Simulation summary

Calculations on C6H18FeHgN4Sb2Se5 (space group P-1) with r²SCAN+rVV10 yield a NN Sb–Se separation of 2.56 Å and a NN Hg–Se separation of 2.61 Å. With r2SCAN, we obtain for Na6IrO6(O2) (space group #2) a DOS(E_F) of 0.28 per eV per atom. With r²SCAN+U, we obtain for Li4FeTeO6 (space group C2) a n(Fe 3d) per atom summed over filled states of 6.2, a centroid of the occupied Fe 3d PDOS (E_VBM = 0) of -3.40 eV, a n(Te 5s) per atom summed over filled states of 0.7, a centroid of the occupied Te 5s PDOS (E_VBM = 0) of -10.85 eV, a n(Te 5p) per atom summed over filled states of 1.3 and a centroid of the occupied Te 5p PDOS (E_VBM = 0) of -7.10 eV. Calculations on PbWO3(SeO3) (space group #2) with r²SCAN shifted to the HSE06 gap yield a long-wavelength refractive index of 2.13, an electronic contribution to the dielectric constant of 4.54, a n at 589 nm of 2.20, a zero-frequency electronic birefringence Δn(0) of 0.069, a birefringence Δn at 589 nm of 0.081 and an Abbe no. of 23. With r2SCAN, we obtain for BaCuSn2 (space group #63) an E_form of -0.43 eV per atom. With r2SCAN, we obtain for CoRuGa2 (space group #123) an E_form of -0.26 eV per atom. Calculations on K3Al2(PO4)3 (space group Pna21) with r2SCAN yield an electronic band gap at the r2SCAN level without SOC of 5.19 eV. With r²SCAN+rVV10, we obtain for SrPdBr4 (space group #119) an E_above_hull of 78 meV atom⁻¹, a cohesive energy of the solid of 3.39 eV per atom and a crystal density of 4.39 g/cm3. With r2SCAN, we obtain for MnRh6SiAs3 (space group #187) an average QTAIM charge of Mn of 1.05 e, an average QTAIM charge of Rh of -0.29 e, an average QTAIM charge of Si of 0.82 e and an average QTAIM charge of As of -0.04 e. Calculations on SrAg2Ga2 (space group P4/nmm) with r2SCAN yield a maximum ρλ over the transport axes of 29.9 ×10⁻¹⁶ Ω m². Calculations on BaCuFeF7 (space group #9) with r²SCAN+U yield an electron DOS mass m_de of 18 mₑ, an effective density of states for electrons at T = 300 K of 1.9e+21 cm^-3, a splitting between the lowest CB and the next like-spin CB of 0.00 eV, a DOS effective mass m*_DOS (holes) of 25 mₑ, an effective DOS N_v (T = 300 K) of 3.2e+21 cm^-3 and a ΔE to next VB (same spin) of 0.00 eV. Calculations on HI2 (space group #12) with r²SCAN+rVV10 yield a mean atomic volume of 36.6 A^3/atom. Calculations on Fe3Se4 (space group #2) with r2SCAN yield a magnetic moment of 0.53 μ_B/atom. As measured, Fe3Se4 (C2/m) has a saturation moment per atom of 0.09857 μB (experimental value quoted from Adachi 1961). Calculations on Mg6Zn2In (space group Immm) with r2SCAN yield an average QTAIM charge of Mg of 1.33 e, an average QTAIM charge of Zn of -2.53 e and an average QTAIM charge of In of -2.94 e. With r2SCAN, we obtain for TlYIn2O6 (space group #146) an effective mass of electrons of 0.27 mₑ. With r2SCAN, we obtain for MgTa2Pd9 (space group #139) an E_form of -0.48 eV per atom.